## Al$_{5}$Cu$_{3}$Ir$_{2}$ (C2/m, #12)
HSE results
formation energy per atom: -0.55 eV atom⁻¹

## Zn$_{4}$Cu$_{4}$Ca (I4/m, #87), (101) surface, 11.4-Å-thick slab
HSE results
density of states N(E) averaged over approximately E$_{F}$ ± 0.2 eV: 0.354 states/eV per atom

## MnGe (P6/mmm), (10-10) surface, 11.6 Å film
GGA-PBEsol results
surface energy γ: 1.58 J m-2

## CoRuY$_{2}$Si$_{2}$ (P-4m2, #115), neutral H$_{\mathrm{i}}$, 24-atom supercell, referenced to the pure elements
HSE results
remark: doubtful: it includes the strain energy of another functional's geometry
E$_{f}$: -0.63 eV

## PbPtAsO$_{6}$ (P312, #149), neutral H$_{\mathrm{i}}$, calculated in a cell of 27 atoms
GGA-PBEsol results
density of states N(E) averaged over approximately E$_{F}$ ± 0.4 eV: 0.297 states/eV per atom

## AgAu$_{2}$PdCa$_{4}$ (R-3m, #166), (11-20) surface, 7.6-Å-thick slab
r²SCAN results
work function Φ: 2.91 eV

## La2Ir3PtSn4 (P-4m2)
GGA-PBEsol results
density of states N(E) averaged over approximately E$_{F}$ ± 0.4 eV: 0.654 states/eV per atom

## Ga$_{2}$STe$_{2}$ (Cm, #8)
PET-OMat-S (machine-learned potential) results
bulk modulus: 21 GPa

## AlMoTi$_{2}$, (110)-oriented slab, roughly 14 angstroms thick
r²SCAN results
computed energy gap: 0.00 eV

## TiSiC$_{2}$ (P6$_{3}$mc, #186), Ga$_{\mathrm{Si}}$, 1 in every 8 substituted
optB88-vdW results
computed width of the largest electronic gap close to E$_{F}$: 0.987 eV
computed energy gap between occupied and unoccupied states: 0.000 eV

## Y3RhPd2In2Sn (Amm2)
GGA-PBEsol results
bulk modulus: 104 GPa

## CsSrBi (P4/nmm), K substituting for Sr, 1 in 8
SOGGA11 results
remark: doubtful
net μ$_{spin}$ per cell: 0.487 μ_B
highest spin moment of any atom: 0.032 μ_B

## IrGe$_{4}$ (P3$_{1}$21, #152), Bi$_{\mathrm{Ge}}$ (site 2 of 3), 1 in every 24 substituted
LDA results
remark: doubtful: it includes the strain energy of another functional's geometry
ΔE$_{sub}$: 0.74 eV

## Sc9ZrIn2 (P4/mmm), Hf substituting for Sc (site 1 of 4), 1 in 18
HISS results
density of states N(E) averaged over approximately E$_{F}$ ± 0.4 eV: 0.901 states/eV per atom

## Bi$_{2}$GaIn (I-42d, #122)
HSE results
density of states N(E) averaged over approximately E$_{F}$ ± 0.2 eV: 0.023 states/eV per atom

## B2 iron monosilicide, (110) surface, 17.4-Å-thick slab
GGA-PBEsol results
surface energy γ: 1.99 J m-2

## Sr$_{2}$Zn$_{2}$GeSn (P-6m2, #187)
GGA-PBEsol results
remark: without LO-TO splitting
ω$_{max}$(Γ): 217 1/cm

## NiPt$_{2}$Co (Pmm2, #25)
GGA-PBEsol results
mean atomic volume: 13.0 Å³ per atom

## Cr$_{2}$Y$_{2}$CSi$_{2}$ (C2/m, #12), (100) surface, 4.3-Å-thick slab
HSE results
remark: doubtful: it includes the strain energy of another functional's geometry
surface energy γ: 1.41 J m-2

## TiHf$_{2}$Se$_{6}$ (P-31m, #162), 2D sheet, 1L nanosheet
HSE06+D3 results
computed energy gap: 0.86 eV

## Ga$_{4}$P$_{3}$As (Cmc2$_{1}$, #36), neutral V$_{\mathrm{As}}$, calculated in a cell of 32 atoms
HSE results
remark: doubtful: the moment doesn't fit the electron count, so bands are partly filled on this k-mesh
computed width of the largest electronic gap close to E$_{F}$: 0.758 eV
computed energy gap between occupied and unoccupied states: 0.000 eV
net μ$_{spin}$ per cell: 0.503 μ_B
highest spin moment of any atom: 0.089 μ_B
experiment: GaP0.75As0.25 (alloy, F-43m): band gap 2.12 eV (300 K, indirect, single-crystal epitaxial film, optical measurement)

## W4ReS9Te (Cm)
HSE06+D3(BJ) results
mean atomic volume: 17.5 Å³ per atom

## GaPtSr (P6$_{3}$/mmc, #194), Cd$_{\mathrm{Ga}}$, 1 in every 8 substituted
r2SCAN-L results
remark: doubtful: it includes the strain energy of another functional's geometry
ΔE$_{sub}$: 0.62 eV

## Heusler AlFe$_{2}$Ti, (110) surface, 8.1-Å-thick slab
EAM (force field) results
surface energy γ: 1.50 J m-2

## Fe2Pt (I41/amd), (001) surface, 5.6 Å film
EV93 results
work function Φ: 4.23 eV

## HgZn3S4 (Pmn21, #31), B on the Zn site (site 1 of 2), B doping level: 16.7%
HSE results
computed width of the largest electronic gap close to E$_{F}$: 1.659 eV
computed energy gap between occupied and unoccupied states: 0.000 eV

## ZrCoGa2 (Cmcm), (010) surface, 9.4 Å film
LDA results
remark: doubtful: it includes the strain energy of another functional's geometry
surface energy γ: 1.88 J m-2

## AlMo$_{4}$W$_{2}$Ti (R-3m, #166)
GGA-PBEsol results
density of states N(E) averaged over approximately E$_{F}$ ± 0.4 eV: 0.782 states/eV per atom

## GaYGe (P3m1, #156), (11-20) surface, 4.1-Å-thick slab
HSE results
remark: doubtful: it includes the strain energy of another functional's geometry
surface energy γ: 1.03 J m-2

## Bi$_{5}$Hf$_{4}$Sb$_{3}$ (Fmm2, #42)
HSE12s+SOC results
energy of mixing ΔE$_{mix}$ (reference states: HfSb$_{2}$ and HfBi$_{2}$, both in space group P4/nmm): 4.560 meV atom⁻¹

## LaBiO3 (P21/c), neutral Bi vacancy, 40-atom cell, from the pure elements
HSE results
remark: doubtful: it includes the strain energy of another functional's geometry
E$_{f}$: 2.68 eV

## Cu$_{2}$SrSi$_{2}$ (I4/mmm, #139)
r²SCAN results
mean atomic volume: 17.2 Å³ per atom
experiment: volume 17.64 Å³/atom (diffraction)